DFT results

Calculations on Cd5Se4Te (space group R3m, rhombohedral) with HSE yield a calculated E_gap of 0.86 eV. In experiments on CdSe0.8Te0.2 (alloy, P63mc), the band gap is 1.56 eV (film, optical absorption).
Calculations on CoRu7 (space group Fm-3m, cubic) with HSE yield a compression modulus of 346 GPa.
With r²SCAN, we obtain for BaGa2SiSe6 (space group P1, triclinic) an ε_∞ (isotropic average) of 6.055 and a n_∞ (orientational average) of 2.461.
Calculations on Y2Cu3Ga (space group Cm, monoclinic) with r²SCAN yield a room-temperature resistivity of 52.6 micro-ohm cm.